Computed values

Crystal, Symmetry, System, Functional, Remark, Result, measured
monoclinic MoSe4V, No. 7, -, DFT-PBEsol, -, calculated bandgap 0.00 eV, -
RuCrN2, P3m1, -, DFT-PBEsol, -, N(E) within ~0.2 eV of EF 0.445 states/eV per atom; spin polarization near the Fermi level -11.47 %; largest local magnetic moment (spin contribution) 1.542 μ_B, -
orthorhombic ordered W0.75Mo0.25S1.5Se0.5, No. 44, (010) in-plane biaxial strain of -1%, PBE+D3(BJ), -, volume per atom 17.7 Å³/atom, -
trigonal ordered Ge0.875Si0.125C, No. 156, (0001) in-plane biaxial strain of +1.6%, GFN1-xTB (tight binding), -, volume per atom 13.6 Å³/atom, -
orthorhombic FeGe2LaPd, No. 22, (001) in-plane biaxial strain of -1.6%, PET-OMat-S (machine-learned potential), -, total energy per atom referenced to zero strain 2.783 meV/atom; average in-plane stress (σxx + σyy)/2 (tensile > 0) -1.391 GPa, -
V2SeS, P-6m2, -, PET-OMat-S (machine-learned potential), -, formation energy from the elements -0.67 eV/atom, -
rhombohedral ordered Hg0.5Cd0.5Se0.5Te0.5, No. 160, -, PET-MAD-S 1.6 (machine-learned potential), -, bulk modulus B0 42 GPa, -
body-centered cubic Ni, -, -, PET-OMat-S (machine-learned potential), doubtful: the cell is unstable against strain in DFT, c11 155.5 GPa; c12 221.9 GPa; c44 156.6 GPa, -
monoclinic ordered Sc0.6In0.4N, No. 12, -, RPBE, -, calculated smallest direct gap 1.729 eV, -
triclinic AsGa3In2N4, No. 1, -, DFT-PBEsol, -, lattice parameter along the a axis 4.965 Å; length of lattice vector b 5.934 Å; c lattice constant 5.982 Å; ρ_calc 6.420 g/cm³; ⟨dNN⟩ 2.049 Å; minimum distance from As to its nearest neighbors 2.368 Å, -
monoclinic CuGaO8W2, No. 3, (100) in-plane biaxial strain of +1.5%, DFT-PBEsol, -, total energy per atom referenced to zero strain 3.839 meV/atom; average in-plane stress (σxx + σyy)/2 (tensile > 0) 4.111 GPa, -
geikielite (MgO3Ti), -, -, DFT (LDA), -, ρ_calc 4.029 g/cm³; ⟨dNN⟩ 1.889 Å; lattice parameter along the a axis 5.006 Å; c lattice constant 13.69 Å; average distance from the Ti site to its 6 nearest neighbors 1.963 Å, "density 3.896 g/cm³ (geikielite, rhombohedral, X-ray), a = 5.055, c = 13.899 Å (ilmenite)"
trigonal AlGa2P3, No. 156, -, DFT-PBEsol, -, c33 171.5 GPa; c44 44.41 GPa, -
AuCu3Sn4, P2/m, +1.5% uniaxial strain along [100], vdW-DF-cx, -, total energy per atom referenced to zero strain 1.518 meV/atom; uniaxial stress (tension positive) 1.724 GPa, -
rutile SnO2, P42/mnm, -, DFT (r2SCAN), -, ρ_calc 6.869 g/cm³; ⟨dNN⟩ 2.062 Å; lattice parameter along the a axis 4.766 Å; c lattice constant 3.208 Å; minimum distance from Sn to any other atom 2.062 Å, "density 7 g/cm³ (cassiterite, synthetic), a = 4.74, c = 3.187 Å (powder, room-temperature XRD)"
cubic perovskite LaO3Ti, -, lattice fixed to that of InTiO3, DFT (LDA), -, N(E) within ~0.2 eV of EF 0.402 states/eV per atom, -
orthorhombic AlCoNiTi, No. 47, -, DFT-PBEsol, -, lowest zone-centre optic mode frequency (negative when imaginary) 110.3 cm^-1, -
orthorhombic ordered Hf0.75Zr0.25O2, No. 38, -, DFT-PBE, -, volume per atom 11.3 Å³/atom, -
trigonal Ba2O9SnSrZr2, No. 156, (0001) in-plane biaxial strain of +1%, DFT-PBE, -, volume per atom 15.0 Å³/atom, -
orthorhombic ordered Sn0.125Si0.875, No. 25, lattice fixed to that of GeSi7, DFT-PBEsol, doubtful: the gap is so narrow that the bands may be crossed or inverted, calculated bandgap 0.06 eV, -
TaSi3C2Ge2, Pm, +0.8% uniaxial strain along [100], DFT-PBE, -, volume per atom 14.7 Å³/atom, -
tetragonal ordered Cd0.2Mg0.8O, No. 119, -, DFT (r2SCAN), doubtful, harmonic average of the effective mass of holes over crystal directions 1.639 mₑ, -
cubic KNbO3, -, -, DFT-PBEsol, -, lowest zone-centre optic mode frequency (negative when imaginary) -191.8 cm^-1; average ε∞ 6.493; static refractive index n(0) averaged over directions 2.548; signed birefringence (nε − nω) 0.000, "electronic permittivity 4.69; KNbO3 (Amm2): refractive index 2.2912 (single crystal, at 600 nm); KNbO3 (orthorhombic, Amm2): size of the birefringence 0.1789 (single crystal, at 532 nm)"
orthorhombic O6Si2Sn, No. 21, -, DFT (LDA), -, volume per atom 15.9 Å³/atom, -